* Si6Ge5Sn (P3m1), Sn_i⁰, relative to the pure elements, supercell of 36 atoms: DFT-PBE E_f 2.78 eV
* β-quartz GeO2 (P6_222): revPBE (remark: doubtful: it includes the strain energy of another functional's geometry) heat of formation -1.44 eV/atom; vs observed: GeO2 (phase not stated): formation enthalpy -580 kJ/mol (298 K)
* monoclinic Li2ZrO3, (010) face, 4.5 Å thick film: DFT-PBE avg. NN distance rNN 2.038 Å, slab thickness between the outermost nuclei 3.247 Å, minimum interatomic distance 1.967 Å
* LaRu2Si2 (I4/mmm), neutral Si-on-Ru antisite, 25-atom cell: DFT-PBE near-Fermi-level density of states (DOS, window half-width ≈ 0.4 eV) 0.557 states/eV per atom
* InAlPSb (R3m), (11-20) surface, 6.4 Å film: revPBE electron affinity (EA) 4.66 eV
* ordered Ta0.5Nb0.5Co2 (F-43m): DFT-PBEsol near-Fermi-level density of states (DOS, window half-width ≈ 0.4 eV) 1.454 states/eV per atom, DOS spin polarization near EF -5.23 %
* Cs2SiF6 (Fm-3m), (110) face, 9.4 Å thick film: HSE06@PBE electron affinity (EA) 1.15 eV
* face-centered cubic Ti, (001) face, 12.2 Å thick film: DFT-r2SCAN theoretical bandgap 0.00 eV; vs observed: bulk Ti (P63/mmc): band gap 0 eV (a metal, no gap)
* SrCaPb2Ti4O12 (I4/mmm): DFT-r2SCAN (remark: doubtful) hole conductivity effective mass (directional harmonic mean) 1.410 m_e
* half-Heusler ScPtSb, Va_Pt⁰, relative to the pure elements, supercell of 24 atoms: rev-vdW-DF2 (remark: doubtful: it includes the strain energy of another functional's geometry) E_f 2.20 eV
* WIrO4 (Cmmm), (100) surface, 9.9 Å film: MACE-MPA-0 (machine-learned potential) surface energy per unit area 1.13 J/m^2
* PtCuAl4 (I422), (100) face, 12.3 Å thick film: DFT-PBE near-Fermi-level density of states (DOS, window half-width ≈ 0.2 eV) 0.428 states/eV per atom
* HfZrN2 (P-6m2), (11-20) surface, 7.9 Å film: DFT-PBE surface energy per unit area 2.45 J/m^2
* fct FePt, (110) face, 3.8 Å thick film: DFT (LDA) WF 5.37 eV
* TiTaRu4Al2 (R-3m): DFT-r2SCAN (remark: doubtful: it includes the strain energy of another functional's geometry) heat of formation -0.84 eV/atom
* CoNiAl2 (P2_1): MEAM (force field) (remark: without LO-TO splitting) highest Γ-point phonon frequency 448 cm^-1